- Ni2In-type MnCoGe: r²SCAN density of states within about 0.4 eV of the Fermi level 0.467 states/eV per atom, spin polarisation near the Fermi level -8.04 %, largest spin moment on one atom 3.657 μB; vs experiment: ordered moment 2.4 μB (hexagonal Ni2In-type, for Mn, NMR)
- γ-TiAl (space group P4/mmm), Sc substituting for Al, 1 in 16: PBEsol density of states within about 0.4 eV of the Fermi level 0.948 states/eV per atom
- Pu4As3P (space group Pm-3m): HSE06 density of states within about 0.4 eV of the Fermi level 0.813 states/eV per atom, spin polarisation near the Fermi level 94.22 %, largest spin moment on one atom 4.834 μB
- ScCoP (space group Pnma): vdW-DF-cx density of states within about 0.4 eV of the Fermi level 0.704 states/eV per atom